First-principles data

At the r²SCAN level, CsNa2TaSe4 (I-42m) (using the CsNa2VSe4 cell parameters) shows a bulk elastic modulus of 24 GPa.
At the MS1 level, LaIrSbO6 (P-31m) (remark: doubtful: it includes the strain energy of another functional's geometry) shows a formation energy per atom of -1.83 eV per atom.
According to PBEsol, CrPt5 (P4/mmm) (+1% biaxial strain in the (001) plane, other dimensions held) (remark: doubtful) has a magnetic moment of 0.11 Bohr magnetons per atom.
At the HSE12 level, PtZn3 (I4/mmm) shows a calculated bandgap of 0.00 eV.
According to CHGNet 0.3.0 (machine-learned potential), Hf2Ti4NiSb (Pm) (+1.6% biaxial strain in the (100) plane) has an atomic volume of 18.4 Å^3/atom.
At the r²SCAN level, KHBr2 (I4/mcm) shows an atomic volume of 27.7 Å^3/atom.
According to r²SCAN, Zn3P2O8 (P-1) (-0.75% [010] uniaxial strain) has a hole conductivity effective mass (directional harmonic mean) of 1.714 mₑ, a strain energy of 0.151 meV atom⁻¹ and a stress along the uniaxial loading direction (positive for tension) of -0.567 GPa.
According to HSE06, Cs4TaNb3N8 (P-4) has a threshold energy for strong absorption (10 per micrometer) of 2.942 eV, a R at 589 nm of 21.06 %, an index of refraction at 589 nm of 2.697, an imaginary refractive index (589 nm) of 0.000, an index of refraction at 193 nm of 2.264 and an imaginary refractive index (193 nm) of 0.736.
According to optPBE-vdW, KCO2H (Cmcm) has an average electron effective mass of 2.35 mₑ.
At the r2SCAN+rVV10 level, Fe2I5Br (Cm) shows a calculated density of 5.033 g cm⁻³, an average nearest-neighbor distance of 2.688 Å, a lattice constant a of 6.948 Å, a lattice constant b of 11.79 Å, a lattice parameter c of 7.054 Å and a β (conventional cell) of 109.3 degrees.
At the mBJ level, Y4Ta3NbO16 (C2) shows a calculated minimum vertical band gap of 4.446 eV.
According to LAK, Sr2Au3AlGe4 (P-4m2) (ε = +1.6% along [001], all other strain components zero) has a DOS within ~0.2 eV of E_F of 0.284 states/eV per atom.
At the PBEsol level, Sr2ZrHfO6 (Fm-3m) shows an atomic volume of 14.0 Å^3/atom.
According to r2SCAN+D3(BJ), C22H12Se4 (P-1) has a bulk elastic modulus of 13 GPa.
According to r2SCAN+SOC, ZnSiSe (P3m1) has a DOS within ~0.2 eV of E_F of 0.299 states/eV per atom and an average Fermi velocity of 8.831 10⁵ m/s.
At the LDA level, Cd2WVN4 (P-6m2) shows a DOS within ~0.2 eV of E_F of 0.382 states/eV per atom, a spin polarization near the Fermi level of -27.60 % and a largest on-site spin moment of 0.231 Bohr magnetons.
At the LDA level, Ca2RuCoSn4 (Amm2) shows a DOS within ~0.2 eV of E_F of 0.549 states/eV per atom.
At the WC level, davemaoite (CaSiO3) (Pm-3m) (-4.5% [001] uniaxial strain) shows an atomic volume of 8.9 Å^3/atom. In experiments on unstrained CaSiO3 (P-1), the volume is 13.26 Å³/atom (diffraction).
At the HSE06+D3 level, skippenite (Bi2Se2Te) (+1.5% (11-20) biaxial strain) (remark: doubtful) shows a hole conductivity effective mass (directional harmonic mean) of 0.388 mₑ.
At the PET-OMat-S (machine-learned potential) level, Mg2PbHg4Se7 (R3m) (P = 4 GPa) shows an atomic volume of 28.4 Å^3/atom.
According to PET-OMat-S+D3(BJ) (machine-learned potential), LaYH2I4 (C2/m) has a formation energy per atom of -1.54 eV per atom.
At the QSGW level, AgCuBrI (P3m1) shows a calculated minimum vertical band gap of 3.005 eV.
At the LDA level, TaAu (Cmme) shows a DOS within ~0.2 eV of E_F of 0.707 states/eV per atom and an average Fermi velocity of 4.815 10⁵ m/s.
According to PBEsol, Sc5Fe4Cu (P4/mmm) has a magnetic moment of 0.17 Bohr magnetons per atom.